DFT results

| Compound | Space group | System | Theory | Remark | Average volume per atom [Å³/atom] | measured |
|---|---|---|---|---|---|---|
| As4S3O | P1 | -3% biaxial strain in the (001) plane | rVV10 | - | 22 | - |
| Mg2CdS3 | Cc | - | PBEsol | - | 23 | - |
| KScIn2Br6 | R3 | - | r2SCAN | - | 36 | - |
| strontium trisulfide (SrS3) | No. 41 | - | HSE06 | - | 25 | - |
| Ge2SSe2Te | No. 156 | - | rVV10 | - | 25 | - |
| CuRh2W | No. 69 | - | PBEsol | doubtful: it relaxed to a cell whose proportions differ from the given one's by over 8% | 13 | - |
| GaAlAu2S4 | No. 82 | - | HSE06 | - | 21 | - |
| Ru2LaSiGeN | No. 107 | - | PBEsol | - | 16 | - |
| LaTaO4 | C2/c | - | PBEsol | - | 14 | LaTaO4 (Cmc21): volume = 13.63 Å³/atom (diffraction) |
| PtIr2Sc4 | No. 166 | - | LDA | - | 18 | - |
| Au3Rb2KCs3I3 | No. 8 | - | PET-MAD-S 1.6 (machine-learned potential) | - | 48 | - |
| V2Ru | P-3m1 | - | HSE06 | - | 13 | - |